Task: estimate the PET-OMat-S (machine-learned potential) result for monoclinic CoPdTe<sub>4</sub> (P2/m).
Answer: lowest q = 0 optical phonon frequency ν<sub>opt</sub> (minus sign if imaginary) 71.97 cm-1

Q: What does MS2 give for rhombohedral AlAg (R-3m)?
A: The mean density of states in a window of roughly ±0.2 eV centred on E<sub>F</sub> is 0.353 states/eV per atom.

Task: estimate the DFT-r2SCAN result for KCoGaF6 (Imma).
Answer: magnetic moment per atom 0.00 μ_B/atom

Task: estimate the r²SCAN+rVV10 result for Ba2AlNbO6 (Fm-3m).
Answer: bulk elastic modulus 180 GPa

Task: estimate the GW (G₀W₀@PBE) result for TiSiO4 (F-43m) (at 2 GPa).
Answer: calculated electronic band gap 7.19 eV

Q: What does DFT-PBE give for orthorhombic Ru<sub>2</sub>PtNi (Cmmm)?
A: The average volume per atom is 13.7 Å³ per atom.

Q: What does DFT-PBE give for monoclinic NaBiZrTiO<sub>6</sub> (Cm)?
A: The calculated minimum direct band gap is 3.186 eV.

Q: What does DFT-PBE give for orthorhombic NbV (Cmmm) ((010) plane strained biaxially by +2.4%, remaining dimensions unchanged)?
A: The avg. NN distance r<sub>NN</sub> is 2.736 Å, the min. Nb–1NN distance is 2.736 Å and the maximum first-shell Nb–neighbour separation r<sub>max</sub> is 3.286 Å.

Q: What does rigid-ion Morse (force field) give for Sr2TiSnO6 (P4/mcc)?
A: The average volume per atom is 12.8 Å³ per atom.

Task: estimate the DFT-PBE result for orthorhombic CaCoOS (Cmcm).
Answer: enthalpy of formation -1.39 eV atom⁻¹

Q: What does revPBE give for Pb₃ZrHfSnO₉ (Pm, monoclinic)?
A: The calculated electronic band gap is 2.84 eV.

Task: estimate the EAM (force field) result for orthorhombic WMo (Cmmm) (under biaxial strain of +1% in the (010) plane).
Answer: ΔE vs. the undeformed cell 4.919 meV atom⁻¹ and mean in-plane stress (negative in compression) 4.879 GPa

Q: What does PET-OMAD-S (machine-learned potential) give for Ba2YNbO6 (Fm-3m) (+1% biaxial strain in the (111) plane)?
A: The ΔE vs. the undeformed cell is 2.124 meV atom⁻¹ and the mean in-plane stress (negative in compression) is 2.288 GPa.

Task: estimate the DFT-r2SCAN result for face-centered cubic Pt.
Answer: mean density of states in a window of roughly ±0.2 eV centred on E<sub>F</sub> 1.687 states/eV per atom and ⟨v<sub>F</sub>⟩ 4.481 10⁵ m/s

Q: What does PET-OMAD-S (machine-learned potential) give for tetragonal Li<sub>4</sub>SrSe<sub>2</sub>Br<sub>2</sub> (P4/mmm) (ε_[110] = +0.75%, uniaxial)?
A: The average volume per atom is 25.0 Å³ per atom.

Task: estimate the DFT (LDA) result for trigonal ZrPCl (P3m1).
Answer: calculated electronic band gap 1.56 eV

Task: estimate the PET-OMat-S (machine-learned potential) result for tetragonal RuPtPd<sub>4</sub>Si<sub>6</sub> (I-42m) (remark: without LO-TO splitting).
Answer: highest-frequency Γ mode without LO–TO splitting 434 cm-1

Q: What does HSE06@PBE give for a 2D form of In₆TeSSe₄ (uniaxial strain of +0.8% in the sheet plane, transverse to the shortest primitive vector)?
A: The calculated electronic band gap is 2.11 eV.

Task: estimate the WC result for rhombohedral PtNi<sub>3</sub>Al<sub>4</sub> (R3) (remark: doubtful: it includes the strain energy of another functional's geometry).
Answer: enthalpy of formation -0.73 eV atom⁻¹

Q: What does DFT-r2SCAN give for orthorhombic TiRu<sub>3</sub>Al<sub>6</sub> (Amm2) (under 10 GPa)?
A: The mean density of states in a window of roughly ±0.2 eV centred on E<sub>F</sub> is 0.327 states/eV per atom.

Task: estimate the GFN1-xTB (tight binding) result for trigonal W<sub>2</sub>SSe<sub>3</sub> (P3m1).
Answer: average volume per atom 18.3 Å³ per atom

Task: estimate the LDA+U result for brucite-type H<sub>2</sub>NiO<sub>2</sub>.
Answer: calculated electronic band gap 3.38 eV
In the lab, H2NiO2 (P-3m1) shows a band gap of 3.5 eV (powder, UV-Vis diffuse reflectance edge).

Task: estimate the DFT-PBEsol result for hexagonal Zr<sub>3</sub>Co<sub>3</sub>Ge<sub>2</sub>Si (P-6).
Answer: magnetic moment per atom 0.07 μ_B/atom

Task: estimate the HSE06@PBE result for hexagonal CsCaBr<sub>3</sub> (P6<sub>3</sub>/mmc).
Answer: calculated minimum direct band gap 5.426 eV